{"compound": "trigonal ordered MoTe1.5Se0.5", "space_group": "P3m1", "method": "HSE06, with r2SCAN's spin-orbit correction", "calculated energy gap of the cell's light-absorbing material [eV]": 0.97}
{"compound": "Nowotny–Juza MgLiAs", "method": "HSE06, with r2SCAN's spin-orbit correction", "calculated energy gap of the cell's light-absorbing material [eV]": 1.85}
{"compound": "orthorhombic Sb2Se2S", "space_group": "Pnma", "system": "light: sun, lifetime: 1, gap: HSE06, bands: semilocal", "method": "HSE06, with r2SCAN's spin-orbit correction", "calculated energy gap of the cell's light-absorbing material [eV]": 1.50, "experiment": "Sb2Se2S (alloy, Pnma): band gap 1.25 eV (nanostructure, optical absorption)"}
{"compound": "orthorhombic holmium sulfide Ho2S3", "space_group": "Pnma", "system": "light: sun, lifetime: 1, gap: HSE06, bands: semilocal, shift: 0.33", "method": "HSE06, with a shift set by hand", "remark": "with an input set by hand; 4f levels left out", "calculated energy gap of the cell's light-absorbing material [eV]": 1.50, "experiment": "Ho2S3 (monoclinic, P21/m): band gap 2.58 eV"}
{"compound": "NaSrAsS4", "space_group": "Ama2", "system": "light: 405, lifetime: 1, gap: HSE06, bands: semilocal, shift: -0.33", "method": "HSE06, with r2SCAN's spin-orbit correction and a shift set by hand", "remark": "with an input set by hand", "calculated energy gap of the cell's light-absorbing material [eV]": 2.41}
{"compound": "γ-Ta2Ba4O9", "space_group": "P6_3/m", "method": "HSE06, with r2SCAN's spin-orbit correction", "calculated energy gap of the cell's light-absorbing material [eV]": 5.58}
{"compound": "spinel Sc2MgSe4", "method": "HSE06, with r2SCAN's spin-orbit correction", "calculated energy gap of the cell's light-absorbing material [eV]": 1.90, "experiment": "optical gap 2.3 eV (a weak edge, below a stronger one near 2.8 eV, at 295 K, from a Tauc plot of absorption, on a powder)"}
{"compound": "orthorhombic titanium tin oxide Ti3SnO8", "space_group": "Cmmm", "system": "light: sun, lifetime: 1, gap: HSE06, bands: semilocal", "method": "HSE06, with r2SCAN's spin-orbit correction", "calculated energy gap of the cell's light-absorbing material [eV]": 3.37}
{"compound": "chalcopyrite BeSiP2", "system": "light: lamp, lifetime: 1, gap: HSE06, bands: semilocal", "method": "HSE06, without spin-orbit coupling", "calculated energy gap of the cell's light-absorbing material [eV]": 1.87}
{"compound": "TiGeO3", "space_group": "R-3", "method": "HSE06, with r2SCAN's spin-orbit correction", "calculated energy gap of the cell's light-absorbing material [eV]": 1.93}
{"compound": "orthorhombic lanthanum iridium oxide LaIrO3", "space_group": "Pnma", "method": "HSE06, with r2SCAN's spin-orbit correction", "calculated energy gap of the cell's light-absorbing material [eV]": 2.22}
{"compound": "rhombohedral PbP2S6", "space_group": "R3", "method": "HSE06, with r2SCAN's spin-orbit correction", "calculated energy gap of the cell's light-absorbing material [eV]": 1.05}
{"compound": "2H-MoS2", "space_group": "P63/mmc", "method": "HSE06, with r2SCAN's spin-orbit correction", "calculated energy gap of the cell's light-absorbing material [eV]": 1.47}
{"compound": "rhombohedral ordered Hg0.2Cd0.8Te", "space_group": "R3m", "method": "HSE06, with r2SCAN's spin-orbit correction", "calculated energy gap of the cell's light-absorbing material [eV]": 0.88, "experiment": "Hg0.2Cd0.8Te (alloy, F-43m): band gap 1.05 eV (300 K, optical transmission)"}
{"compound": "MgCd4S5", "space_group": "I-4", "method": "HSE06, with r2SCAN's spin-orbit correction", "calculated energy gap of the cell's light-absorbing material [eV]": 2.53}
{"compound": "orthorhombic Sc2TeSe2", "space_group": "Fddd", "system": "light: lamp, lifetime: 1, gap: HSE06, bands: semilocal", "method": "HSE06, with r2SCAN's spin-orbit correction", "calculated energy gap of the cell's light-absorbing material [eV]": 0.63}